| Formula | Symmetry | Case | Theory | Remark | Calculated bandgap energy [eV] | measured |
|---|---|---|---|---|---|---|
| MoSSe₃W | P3m1 | +1.5% shear deformation between [1-100] and [11-20] | PBE | - | 0.84 | - |
| SnGeSiSe6 | P2 | +1.6% biaxial strain in the (100) plane, other dimensions held | PBEsol | - | 0.19 | - |
| B₁₂C₂Ge | Cm | - | HSE06@PBE | - | 3.31 | - |
| C₆GeSi₅ | P3m1 | - | PBE | - | 1.76 | - |
| stishovite (silicon(IV) oxide) | P4₂/mnm | - | AM05 | - | 5.18 | optical gap 8.75 eV (single crystal, 290 K, optical absorption threshold) |
| NaGaSeTe | P-6m2 | - | LDA | - | 0.00 | - |
| MoNbO₈V₂ | Pm | - | r2SCAN | - | 0.00 | - |
| Ge₇Si₆Sn | C2 | +1% (100) biaxial strain | PBEsol | - | 0.32 | - |
| BiGeSbSe₄ | - | two-dimensional crystal, both in-plane lattice constants changed by -1.2% | r2SCAN | - | 0.37 | - |
| AlAs₅BIn₄P | Cm | - | PBEsol+D3(BJ) | doubtful: so small a gap may close between the k-points | 0.05 | - |
| AlGaO₃ | R32 | at 5 gigapascals | GW (G0W0 from PBE) | - | 6.20 | AlGaO3 (alloy, R-3c): band gap 6.45 eV (film, XPS energy-loss onset) |
| thallium lead triiodide | Pm-3m | - | revPBE | - | 1.57 | TlPbI3 (perovskite-like): band gap 2.3 eV |
| Ge₅Pb | P2₁ | - | LAK | doubtful: so small a gap may close between the k-points | 0.07 | - |
| HgS₅Zn₄ | I-4m2 | - | PBE0 | - | 2.92 | - |
| InN₂Sc | R-3m | -1.6% (0001) biaxial strain | HSE03 | - | 2.76 | - |
| Sc2BiAlO6 | P-6m2 | at 16 GPa | HSE06 | - | 2.40 | - |
| magnesium orthogermanate | P-3m1 | +1% (0001) biaxial strain | HSE06@PBE | - | 5.08 | Mg2GeO4 (spinel, Fd-3m): optical gap 5.1 eV (film, spectroscopic ellipsometry) |
| barium ferroniobate | P4/mmm | +0.8% (110) biaxial strain | AM05 | - | 0.00 | - |
| beta-tetrabromogermane | - | - | HSE06@PBE | - | 4.17 | - |
| MoO₆W | Imma | - | PBE0@PBE | - | 2.40 | - |
| H₄Mg₃O₅ | P-3m1 | +1% [1-100] uniaxial strain | PBEsol+D3 | - | 4.11 | - |
| Pt₆SiZn | P4/mmm | - | PBEsol | - | 0.00 | - |
| Ba₂CuHgO₄ | P4/mmm | (001) biaxial strain, ε_∥ = +3%, ε_⊥ = 0 | LDA | - | 0.00 | - |
| Sr2MnAlO6 | P4/mmm | - | PBEsol | - | 0.00 | - |